DFT results

When Ti2Ta5Ga3C4 [R-3m] is calculated with r2SCAN meta-GGA, the magnetic moment per atom is 0.00 μ_B/atom.
When K5Ni2O6 [C2/m] is calculated with r2SCAN meta-GGA, the density is 2.82 g/cm³, the decomposition energy ΔEd (compound minus competing phases) is 30 meV/atom and the cohesive energy (E_coh) is 3.66 eV/atom.
When Cs2LuRe(CN)6 [No. 225] (spin-paired calculation) is calculated with r2SCAN meta-GGA, the theoretical band gap is 2.71 eV.
We ran r2SCAN meta-GGA on YAgSb2 [P4/nmm] and found that its bulk modulus B is 70 GPa.
When wurtzite-stannite Cu2MnGeSe4 is calculated with r2SCAN meta-GGA, the formation energy is -0.45 eV/atom.
Experiment gives EuTe (Fm-3m) a volume of 35.68 Å³/atom (diffraction). When EuTe (europium(II) telluride) [No. 194] is calculated with r2SCAN+D3, the V/N is 43.1 Å3/atom.
We ran HSE06 hybrid DFT on SrTiNF3 [No. 36] and found that its theoretical minimum direct band gap is 2.38 eV.
When AlBO3 [C2/c] is calculated with DFT (PBE), the density is 3.70 g/cm³, the decomposition energy ΔEd (compound minus competing phases) is 78 meV/atom and the cohesive energy (E_coh) is 6.45 eV/atom.
When Li2Ni3O6 [C2/m] is calculated with r2SCANh, the largest local moment is 0.88 Bohr magnetons and the saturation magnetic polarisation Js is 0.00 T.
We ran r2SCAN meta-GGA on LaCoIn5 [No. 123] and found that its formation energy is -0.33 eV/atom.
We ran r2SCAN+rVV10 on defect chalcopyrite HgIn2Te4 [I-4] and found that its magnetic moment per atom is 0.00 μ_B/atom.
We ran HSE06 hybrid DFT on Na2Li5Ca4Bi5 [I-4] and found that its theoretical band gap is 1.61 eV.
We ran r2SCAN meta-GGA on α-rhodium sesquioxide (spin-paired calculation) and found that its V/N is 10.6 Å3/atom.
When Fr2GeH6 [Fm-3m] (gap: HSE06, wavelength: 589, thickness: 500) is calculated with an independent-particle absorption spectrum (r2SCAN, shifted to HSE06's gap), the theoretical optical absorption edge minus bandgap is 1.72 eV, the variation of the optical absorption onset with polarisation is 0.00 eV, the α(589 nm) is 0.00 per μm, the photovoltaic efficiency limit for an absorber thickness of 500 nm is 0.3 %, the refractive index at a wavelength of 589 nm is 1.87 and the birefringence at 589 nm is 0.000.
We ran HSE06 hybrid DFT on HfSnS3 [Pnma] and found that its theoretical band gap is 1.83 eV.
When BaMo3Se3 [P63/m] is calculated with r2SCAN meta-GGA, the density is 6.91 g/cm³, the cohesive energy (E_coh) is 4.77 eV/atom and the Fermi-level density of states is 0.35 per eV per atom.